{"formula": "Nb3TiMo4", "sg": "No. 123", "xc": "AM05", "electronic DOS in a window of about ±0.2 eV centered on the Fermi energy [states/eV per atom]": 0.931}
{"formula": "Sc3ZrCu2", "sg": "No. 123", "case": "-2.4% biaxial strain in the (001) plane", "xc": "PET-OMat-S (machine-learned potential)", "strain energy per atom [meV atom⁻¹]": 7.177, "average in-plane normal stress (+ tensile, − compressive) [GPa]": -2.545}
{"formula": "trigonal Se", "sg": "P3121", "case": "at 6 GPa", "xc": "rev-vdW-DF2", "atomic volume [Å³/atom]": 21.7, "expt.": "Se (P3221) at ambient pressure: volume = 27.10 Å³/atom (diffraction)"}
{"formula": "PdMn7", "sg": "No. 225", "case": "-2% biaxial strain in the (001) plane", "xc": "PBEsol", "remark": "doubtful: the cells may be in different spin or electronic states, so their differences needn't come from the stated change", "magnetic moment [μ_B/atom]": 0.24}
{"formula": "TlInZnSiTe4", "sg": "No. 23", "case": "+1.5% uniaxial strain along [100]", "xc": "PBEsol", "atomic volume [Å³/atom]": 28.7}
{"formula": "HfSn3S3Se5", "sg": "P3m1", "case": "+0.5% uniaxial strain along [11-20]", "xc": "r2SCAN+D3(BJ)", "lowest zone-center optical phonon frequency (negative if imaginary) [cm⁻¹]": 14.43}
{"formula": "HfMo5", "sg": "No. 123", "xc": "PBEsol", "crystal density [g/cm3]": 11.34, "nearest-neighbor distance averaged over all atoms [Å]": 2.725, "lattice constant a [Å]": 3.160, "c lattice constant [Å]": 9.657, "avg. NN distance at the Hf site (12 neighbors) [Å]": 2.945}
{"formula": "LaYInCd", "sg": "No. 216", "xc": "SCAN+rVV10", "heat of formation [eV/atom]": -0.59}
{"formula": "Pt2GeSi", "sg": "No. 8", "xc": "rSCAN", "remark": "doubtful: it includes the strain energy of another functional's geometry", "heat of formation [eV/atom]": -0.44}
{"formula": "Mo2IrRh", "sg": "No. 123", "case": "+2.4% biaxial strain in the (001) plane, other dimensions held", "xc": "HSE06", "computed energy band gap [eV]": 0.00}
{"formula": "Cs2AuCl", "sg": "No. 160", "xc": "r2SCAN", "atomic volume [Å³/atom]": 45.1}
{"formula": "pseudowollastonite-type strontium metasilicate", "xc": "PET-OMAD-S (machine-learned potential)", "lowest zone-center optical phonon frequency (negative if imaginary) [cm⁻¹]": 83.60}
{"formula": "LaPdSb", "sg": "F-43m", "xc": "PBEsol", "remark": "doubtful", "εs": 20.7}
{"formula": "Cu2Al2SSe3", "sg": "C2", "xc": "rSCAN", "computed energy band gap [eV]": 1.67}
{"formula": "MgZnO2", "sg": "No. 164", "case": "+1% uniaxial strain along [0001]", "xc": "PET-OMat-S (machine-learned potential)", "Tr(κL)/3 at 300 K [W/(m·K)]": 4.997, "in-plane (⊥ c) lattice thermal conductivity at 300 K [W/(m·K)]": 5.465, "κL along the c axis at 300 K [W/(m·K)]": 4.059, "average lattice thermal conductivity of the isotopically pure crystal at 300 K [W/(m·K)]": 5.071}
{"formula": "BeMgCd2Te4", "sg": "P-42m", "xc": "HSE12s", "remark": "doubtful: it includes the strain energy of another functional's geometry", "ΔE_mix vs. P-43m BeCd3Te4 and P-43m BeMg3Te4 [meV atom⁻¹]": -0.527}